First-principles data

Calculations on GeSe<sub>2</sub>Sn [#26] with rVV10 yield a calculated direct gap E<sub>g</sub>,dir of 0.890 eV.
With rSCAN, we obtain for layered hexagonal AlN [#194] a calculated direct gap E<sub>g</sub>,dir of 4.062 eV. When AlN (F-43m) is measured, the smallest direct gap is 5.93 eV (film, spectroscopic ellipsometry).
Calculations on magnesium mercury sulfide (MgHg<sub>2</sub>S<sub>3</sub>) [#156] with PBEsol yield a calculated direct gap E<sub>g</sub>,dir of 0.212 eV.
Calculations on AsTe2I [Pmma] with PBEsol yield a ρ of 6.099 g/cm^3, a ⟨d<sub>NN</sub>⟩ of 2.818 Å, an a-axis lattice constant of 11.20 Å, a b of 4.001 Å, a length of lattice vector c of 5.554 Å and a mean bond length between the As site and its 4 nearest neighbours of 2.900 Å.
With PBE+D3, we obtain for Sb<sub>2</sub>Te<sub>3</sub> [#166] (at 1 GPa) (remark: without LO-TO splitting) a maximum zone-center phonon frequency (no LO-TO splitting) of 163 cm-1. In experiments on Sb2Te3 (rhombohedral, R-3m) at ambient pressure, the highest zone-centre phonon is 165 cm⁻¹ (Raman spectroscopy).
With LDA, we obtain for BrIMg [#156] a mean atomic volume of 28.5 Å^3/atom.
Calculations on intermetallic SnIn [#12] with PBE+D3(BJ) yield a calculated band gap of 0.00 eV. Experiment gives SnIn (phase not stated) a band gap of 0 eV (a metal, no gap).
Calculations on AlBIn<sub>2</sub>N<sub>4</sub> [#156] (at 8 GPa) with PBEsol yield a calculated band gap of 0.71 eV.
Calculations on Sr4RhSbO8 [C2/m] with r2SCAN yield a mean atomic volume of 14.2 Å^3/atom.
With PBE, we obtain for Cl<sub>2</sub>H<sub>4</sub>MgO<sub>2</sub> [#12] (at the lattice parameters of H<sub>4</sub>FeO<sub>2</sub>Cl<sub>2</sub>) a calculated direct gap E<sub>g</sub>,dir of 5.327 eV.
Calculations on O<sub>6</sub>PbSrTiZr [#25] (+1.5% strain applied along the [001] axis) with PBE yield a d<sub>max</sub> from Zr to its first coordination shell of 2.349 Å and a mean transverse strain ε<sub>trans</sub> of -0.346 %.
With PBEsol, we obtain for barium palladium sulfide (BaPdS<sub>2</sub>) [#74] a mean atomic volume of 21.8 Å^3/atom.
Calculations on intermetallic TaMo [#166] with PBEsol yield an electronic density of states near the Fermi level (within about 0.2 eV) of 0.924 states/eV per atom and a ⟨v<sub>F</sub>⟩ of 5.789 10⁵ m/s.
With PBEsol, we obtain for TiSi [Cmmm] a S-wave velocity of the polycrystalline material of 3.608 km s⁻¹ and an elastic Debye temperature θ<sub>D</sub> of 497.8 K.
Calculations on scandium aluminum nitride (Sc<sub>2</sub>AlN<sub>3</sub>) [#164] (P-3m1-ordered, unlike-pair fraction 33%) with r2SCAN yield a mean atomic volume of 10.3 Å^3/atom.
Calculations on manganese nickel phosphide (MnNiP) [#189] (-1.6% biaxial strain parallel to (11-20)) with PBE yield a magnetic moment per atom of 0.77 μB per atom.
Calculations on Ge<sub>2</sub>O<sub>8</sub>TiZr [#111] with HSEsol yield a calculated direct gap E<sub>g</sub>,dir of 2.957 eV.
With SevenNet-0 (machine-learned potential), we obtain for CdMg<sub>3</sub>S<sub>2</sub>Te<sub>2</sub> [#35] an E<sub>form</sub> of -0.98 eV per atom.
With PBE, we obtain for NbTaAl6 [C2/m] (+2% biaxial strain in the (001) plane, other dimensions held) an electronic density of states near the Fermi level (within about 0.2 eV) of 0.152 states/eV per atom, an E(ε) − E(0) of 11.81 meV/atom and an average of the two in-plane principal stresses (tension taken as positive) of 5.756 GPa.
With PBEsol, we obtain for silver cobalt oxide (AgCoO<sub>2</sub>) [#166] an a-axis lattice constant of 2.843 Å, a length of lattice vector c of 18.37 Å, a ρ of 7.704 g/cm^3, a ⟨d<sub>NN</sub>⟩ of 1.950 Å, a minimum first-shell distance around Ag of 2.115 Å and a d<sub>max</sub> from Ag to its first coordination shell of 2.115 Å. In experiments on it, a = 2.873, c = 18.336 Å (3-layer polytype, powder).
Calculations on AlBiFe2O6 [R3] with PBEsol yield a harmonic mean of the directional hole effective masses of 1.532 m0 and a highest spin moment of any atom of 3.642 μ_B.
Calculations on magnesium zinc oxide (Mg<sub>3</sub>ZnO<sub>4</sub>) [#123] (at 20 GPa) with rigid-ion Morse (force field) yield a mean atomic volume of 8.6 Å^3/atom.
With HSE06, we obtain for CuPt-ordered As<sub>2</sub>GaIn [#160] (+1% biaxial strain parallel to (0001)) a calculated band gap of 0.20 eV. When unstrained Ga0.5In0.5As (alloy, F-43m) is measured, the band gap is 0.75 eV.
With PBE, we obtain for magnesium zinc oxide (Mg<sub>7</sub>ZnO<sub>8</sub>) [#65] (-0.75% strain applied along the [100] axis) an electron band mass of 0.35 m0.